{"compound": "trigonal Al₃B₅N₈", "space_group": "P3m1", "method": "DFT (r2SCAN)", "mean density of states in a window of roughly ±0.4 eV centred on E_F [states/eV per atom]": 0.163}
{"compound": "rhombohedral GeZnTe₂", "space_group": "R3̄m", "method": "DFT-PBE", "mean density of states in a window of roughly ±0.2 eV centred on E_F [states/eV per atom]": 0.307, "average v_F [10⁵ m/s]": 6.923}
{"compound": "W2MoO9", "space_group": "Cmmm", "method": "HSE06@PBE", "computed band-gap energy [eV]": 1.83}
{"compound": "monoclinic Ga₄ScYN₆", "space_group": "Cm", "system": "+0.8% equibiaxial strain in (100)", "method": "PET-OMAD-S (machine-learned potential)", "atomic volume [A^3/atom]": 12.8}
{"compound": "tetragonal Bi₂GaIn", "space_group": "P4/mmm", "system": "+4.5% equibiaxial strain in (001)", "method": "DFT (LDA)", "remark": "doubtful", "average v_F [10⁵ m/s]": 9.910}
{"compound": "SbNiO3", "space_group": "P4mm", "system": "on the lattice of SbMnO3", "method": "rev-vdW-DF2", "net magnetization [μB per atom]": 0.00}
{"compound": "monoclinic Ag₂KCs₃Sb₂", "space_group": "Pm", "system": "-3% equibiaxial strain in (001)", "method": "PET-MAD-S 1.6 (machine-learned potential)", "E_strain [meV per atom]": 3.913, "average in-plane stress (tensile positive) [GPa]": -0.500}
{"compound": "Li2CoCrO4", "space_group": "Imma", "method": "PBE+U", "atomic volume [A^3/atom]": 8.6}
{"compound": "tetragonal Co₂GdGe₂", "space_group": "I4/mmm", "method": "DFT-PBEsol", "density [g/cc]": 9.050, "mean nearest-neighbour distance [Å]": 2.458, "unit-cell edge length a [Å]": 3.918, "unit-cell edge length c [Å]": 10.05, "⟨d⟩ from the Co site to its 4 NNs [Å]": 2.308, "experiment": "a = 3.99, c = 10.1 Å (ThCr2Si2-type tetragonal, 300 K, powder x-ray diffraction)"}
{"compound": "α-lithium gallate", "space_group": "R3̄m", "method": "MACE-MPA-0+D3(BJ) (machine-learned potential)", "atomic volume [A^3/atom]": 8.8, "experiment": "LiGaO2 (Pna21): volume = 10.75 Å³/atom (diffraction)"}
{"compound": "rhombohedral AlBiO₃", "space_group": "R3c", "system": "[0001], [11̄00] shear strain component = +1.8%", "method": "PET-OMAD-S (machine-learned potential)", "E_strain [meV per atom]": 0.764, "shear stress τ [GPa]": 1.188}
{"compound": "orthorhombic CrWSi₄", "space_group": "Cmmm", "system": "-0.8% equibiaxial strain in (001)", "method": "DFT (LDA)", "unit-cell edge length a [Å]": 4.393, "lattice constant b [Å]": 7.580, "unit-cell edge length c [Å]": 4.432, "density [g/cc]": 7.835, "mean nearest-neighbour distance [Å]": 2.503, "minimum first-shell distance around Si [Å]": 2.465}
{"compound": "HgBr", "space_group": "I4/mmm", "system": "+1.6% uniaxial strain along [100]", "method": "rev-vdW-DF2", "directional harmonic mean hole mass ⟨1/m_h*⟩⁻¹ [mₑ]": 0.653, "E_strain [meV per atom]": 0.077, "σ_uniaxial (tensile > 0) [GPa]": 0.056}
{"compound": "orthorhombic InMn₄BaO₇", "space_group": "Cmc2₁", "method": "DFT (r2SCAN)", "net magnetization [μB per atom]": 0.01}
{"compound": "monoclinic GeSi₃C₃Sn", "space_group": "Pm", "system": "-0.75% [001] uniaxial strain", "method": "DFT (r2SCAN)", "mean density of states in a window of roughly ±0.4 eV centred on E_F [states/eV per atom]": 0.060, "E_strain [meV per atom]": 0.759, "σ_uniaxial (tensile > 0) [GPa]": -2.357}
{"compound": "rhombohedral Cu₂IrReN₆", "space_group": "R3̄", "method": "DFT-PBEsol", "unit-cell edge length a [Å]": 5.085, "unit-cell edge length c [Å]": 13.53, "density [g/cc]": 9.691, "mean nearest-neighbour distance [Å]": 1.950, "minimum first-shell distance around Re [Å]": 1.976, "longest center-to-vertex distance in the Re coordination polyhedron [Å]": 1.976}